Calculated properties

r²SCAN gives tetragonal Si3Sn [P-4m2, no. 115] (-1.6% axial strain in the [100] direction) a calculated energy gap of 0.21 eV.
PBEsol gives delafossite CuInO2 [R-3m, no. 166] a formation energy of -1.18 eV per atom.
PBEsol predicts that GaBPSb [P3m1] (remark: doubtful) has a static dielectric constant of 12.2.
r²SCAN gives tetragonal LaPb2Sn [P4/mmm, no. 123] a mean atomic volume of 29.4 A^3/atom.
PBEsol predicts that Na2O [Fm-3m] has a mean atomic volume of 14.2 A^3/atom. Experiment gives Na2O (Fm-3m) a volume of 14.25 Å³/atom (diffraction).
PBEsol predicts that C15 LaPt2 [Fd-3m, no. 227] has a D_calc of 15.11 g cm⁻³, a mean NN distance of 2.897 Å, a lattice parameter along the a axis of 7.749 Å and an average of the 6 shortest interatomic distances from the Pt site of 2.740 Å. As measured, LaPt2 (Fd-3m) has a = 7.755 Å (diffraction).
PET-OMAD-S (machine-learned potential) gives cubic NbO [Pm-3m, no. 221] (remark: without LO-TO splitting) a top zone-centre optical mode of 481 cm⁻¹.
PBE gives LiF [Fm-3m] (+0.5% biaxial strain in the (111) plane) an electron effective mass of 0.84 mₑ.
AM05 gives zinc-blende BeSe (biaxial ε∥ = -1.5%, (001) plane) a harmonic average of the effective mass of holes over crystal directions of 0.351 mₑ.
PBEsol gives YNiSb [F-43m] a frequency of the lowest Γ-point optical mode (negative values denote imaginary frequencies) of 173.0 cm⁻¹ and a Δn (ne − no) of 0.000.
r²SCAN predicts that tetragonal B2CLaPt2 [I4/mmm, no. 139] has a D_calc of 11.52 g cm⁻³, a mean NN distance of 1.962 Å, a lattice parameter along the a axis of 3.882 Å, a c-axis length of 10.76 Å and an average of the 4 shortest interatomic distances from the Pt site of 2.285 Å. Experiment gives it a = 3.868 Å.
PBEsol gives HfTaTi2N4 [I-4m2] a density of states within about 0.2 eV of the Fermi energy of 0.410 states/eV per atom, a G_Hill of 182.4 GPa, a Young's modulus (Voigt–Reuss–Hill average) of 456.6 GPa, a C11 of 689.5 GPa, a C12 of 114.5 GPa and a C13 of 122.1 GPa.